Simulation summary

* dhcp Co: rVV10 magnetization M 1.60 μ_B/atom; vs expt.: Co (phase not stated): saturation moment per atom = 1.72 μB (saturation, low temperature)
* Mn2Fe2Co (C2/m): RPBE magnetization M 1.71 μ_B/atom
* NbMn, (010) surface slab, around 11 Å thick, {110} surface in the parent cubic setting, substitutional Fe on the outermost Mn sites: vdW-DF-cx magnetization M 0.36 μ_B/atom
* MnC2O6 (P2_1/c), nanosheet, 2-layer slab: r2SCAN+rVV10 magnetization M 0.33 μ_B/atom
* VWO4 (Pc): GGA-PBE magnetization M 0.17 μ_B/atom
* Co3NiO6 (R3): r2SCAN meta-GGA magnetization M 0.10 μ_B/atom
* Fe3Ni2 (R-3m): GGA-PBEsol magnetization M 1.85 μ_B/atom; vs expt.: Fe0.6Ni0.4 (alloy, Fm-3m): saturation moment per atom = 1.78 μB (magnetisation)
* MnFeNi2 (P4/mmm), (110) surface, 5.6 Å film: GGA-PBE magnetization M 2.02 μ_B/atom
* Na3CoF6 (Fm-3m): GGA-PBEsol magnetization M 0.40 μ_B/atom
* NiFe (Pmmn), (100) surface, 5.0 Å film: DFT-LDA magnetization M 1.67 μ_B/atom
* NiPt, (110) surface slab, around 12 Å thick, {100} surface in the parent cubic setting, substitutional Cu on the outermost Pt sites: GGA-PBE magnetization M 0.46 μ_B/atom
* γ-FeSi2(111) surface, 15.6 Å thick film: RPBE magnetization M 0.00 μ_B/atom
* MnCoSi(010) surface (Pnma), 3.5 Å thick film: DFT-LDA magnetization M 1.30 μ_B/atom
* TiVP4O14 (P1): PBE+U magnetization M 0.05 μ_B/atom
* VCr2AlO6 (R3): PBE+U (remark: not the ground state) magnetization M 0.80 μ_B/atom
* L12 Pd3Fe(111) surface, 8.8 Å thick film: r2SCAN meta-GGA magnetization M 1.08 μ_B/atom
* TiVP2Te6 (C2), nanosheet, 1 layer thick: HSE06 hybrid DFT magnetization M 0.33 μ_B/atom
* Cr3Te2Se (P-6m2), (11-20) surface, 3.8 Å film: GGA-PBE magnetization M 2.00 μ_B/atom
* Fe3Si(110) surface (Fm-3m), 9.9 Å thick film: GGA-PBE magnetization M 1.42 μ_B/atom
* TiVTe4 (P2/m), sheet, 2 layers: DFT-LDA magnetization M 0.15 μ_B/atom
* TiNbCoRu (Imma): GGA-PBEsol magnetization M 0.38 μ_B/atom
* O1-CoO2: vdW-DF-cx magnetization M 0.17 μ_B/atom
* MnS2 (Pa-3), (001) surface, 10.9 Å film: WC magnetization M 0.64 μ_B/atom
* Fe2Ni2AsP(11-20) surface (R-3m), 5.6 Å thick film: PW91 magnetization M 0.52 μ_B/atom